compound; symmetry; system; method; remark; result; experimental value
defect chalcopyrite HgAl₂Te₄; -; -; GLLB-SC; -; hole effective mass (harmonic mean over directions) 0.287 mₑ; -
ordered CdS₀.₅Te₀.₅; P-4m2; +3.6% [100] uniaxial strain; Stillinger-Weber (force field); -; V/N 29.6 Å^3/atom; -
MgBeGe₂P₄; I-4; -; DFT-PBEsol; -; "hole effective mass (harmonic mean over directions) 0.286 mₑ; isotropic shear modulus μ (Hill approximation) 42.61 GPa; Young's modulus E in the Hill approximation 108.1 GPa; elastic stiffness constant C11 115.5 GPa; elastic stiffness constant C12 57.11 GPa"; -
BeZn4Se3Te2; Imm2; -0.5% uniaxial strain along [010]; r²SCAN+SOC; -; "strain energy 0.156 meV per atom; uniaxial tensile stress (negative in compression) -0.421 GPa"; -
Ti₂W₃CN₄; P3m1; -; DFT-PBEsol; -; V/N 9.9 Å^3/atom; -
Ti₆Zn₂C; P-62m; -; DFT-r2SCAN; -; N(E) within ~0.2 eV of E_F 1.136 states/eV per atom; -
In2Ga4As3NSb2; P1; -; DFT-PBEsol; doubtful: it relaxed to a cell whose proportions differ from the given one's by over 8%; enthalpy of formation -0.14 eV/atom; -
ScKF₄; P4/mmm; -; SevenNet-0 (machine-learned potential); -; V/N 13.9 Å^3/atom; ScKF4 (C2/m): volume = 16.71 Å³/atom (293 K, diffraction)